crystal & space group & case & theory & remark & result & measured \\
\hline
rhombohedral Cr2S3 & R-3c, #167 & - & r2SCAN & - & transport spin polarization for the optimal current direction 0.0 %; max. AM spin splitting 0.00 eV; mean altermagnetic spin-splitting energy ⟨ΔE⟩ 0.000 eV; energy by which the lowest altermagnetic ordering is favored over its best non-AM competitor -74.3 meV per magnetic atom & - \\
rhombohedral LuO6PbSrTa & R3, #146 & - & r2SCAN & - & mean atomic volume 14 Å^3/atom & - \\
cubic MgPd4Zr3 & Im-3m, #229 & - & r2SCAN & - & net spin moment 0.0 μ_B/atom & - \\
monoclinic O7P2V & P21, #4 & - & a test of r2SCAN+rVV10's magnetic order (no splitting calculated) & - & average altermagnetic spin splitting (HSE06) 0.000 eV & - \\
rhombohedral O3Te & R-3c, #167 & - & AFQMC on cohesion (against r2SCAN) & - & change in cohesive energy on going from DFT to auxiliary-field QMC -0.07 eV atom⁻¹ & - \\
cubic Cs3PdSb & I-43m, #217 & - & HSE06 & - & computed bandgap 0.0 eV & - \\
BaS & Pm-3m & - & r2SCAN & - & mean atomic volume 28 Å^3/atom & BaS (Fm-3m): volume 32.58 Å³/atom (diffraction) \\
frohbergite (FeTe2) & - & - & PBE & - & formation enthalpy -0.2 eV atom⁻¹ & formation enthalpy -17.2 kcal/mol (298 K) \\
monoclinic CrMnO6W & Pc, #7 & - & r2SCAN+U & - & D_calc 6.75 g/cm³; energy above the convex hull of competing phases 23 meV/atom & - \\
tetragonal LaN2 & I4/mmm, #139 & - & PBE & - & D_calc 6.33 g/cm³; energy of cohesion 5.75 eV atom⁻¹; D(EF) 0.68 per eV per atom & - \\
cubic CrMoO6Sr2 & Fm-3m, #225 & transition: Curie & PBE linear response, mean field & - & TC^MFA (linear response) 595 K & - \\
orthorhombic ClNO3 & Cmc21, #36 & - & r2SCAN+D4 & - & formation enthalpy -0.1 eV atom⁻¹ & - \\
KAlMo2O8 & P-3m1 & - & r2SCAN+rVV10 & - & net spin moment 0.0 μ_B/atom & - \\
rhombohedral F6IrV & R-3, #148 & - & r2SCAN+U & the magnetic order is undecided & maximum on-site magnetic moment 1.55 μB; saturation magnetization 0.00 T; energy by which FM order is favored over the best competing order -0.5 meV per magnetic atom & - \\
Tl2YAgTe3 & P21/m & - & r2SCAN+rVV10 & - & bulk elastic modulus 35 GPa & - \\
CuFe2CrS5 & P21/c & - & r2SCAN & - & maximum on-site magnetic moment 3.30 μB; saturation magnetization 0.00 T; energy by which FM order is favored over the best competing order -239 meV per magnetic atom & - \\
Cs5(O2)F5 & C2/m & - & HSE06+D3 & - & net spin moment 0.2 μ_B/atom & - \\
orthorhombic Br3Li5O & Pmm2, #25 & - & PBE & - & D_calc 2.96 g/cm³; energy above the convex hull of competing phases 72 meV/atom; energy of cohesion 3.29 eV atom⁻¹ & - \\
tetragonal AlNbO4 & P-421m, #113 & - & r2SCAN & - & formation enthalpy -3.0 eV atom⁻¹ & - \\
triclinic F6H2NaO6P3 & P1, #1 & - & r2SCAN+rVV10 & - & formation enthalpy -2.4 eV atom⁻¹ & - \\
hexagonal CoNb3S6 & P6322, #182 & - & r2SCAN & - & D_calc 5.03 g/cm³; energy above the convex hull of competing phases -22 meV/atom; energy of cohesion 5.38 eV atom⁻¹; D(EF) 0.34 per eV per atom & density 5.14 g/cm³ (X-ray) \\
tetragonal Al2CrS4 & P42/mcm, #132 & - & r2SCAN+rVV10 & - & computed smallest valence-to-conduction band separation at the same k-point 1.70 eV & - \\
hexagonal BaS3Ti & P63mc, #186 & - & r2SCAN & - & ion-clamped dielectric constant (r²SCAN) 9.73 & - \\
monoclinic Li2MgP2Sr & P2/m, #10 & - & r2SCAN & - & mean atomic volume 19 Å^3/atom & - \\